Calculated properties

## InScO<sub>3</sub> [R3c]
MACE-MPA-0 (machine-learned potential) results
V/N: 13 Å³ per atom

## cubic BaTiO<sub>3</sub>
GGA-PBE results
V/N: 13 Å³ per atom
measured: volume 12.86 Å³/atom (diffraction)

## cristobalite-like GeSe<sub>2</sub> [I-42d]
PET-OMat-S (machine-learned potential) results
V/N: 30 Å³ per atom

## TiVO<sub>4</sub> [P-42<sub>1</sub>m]
GGA-PBEsol results
V/N: 10 Å³ per atom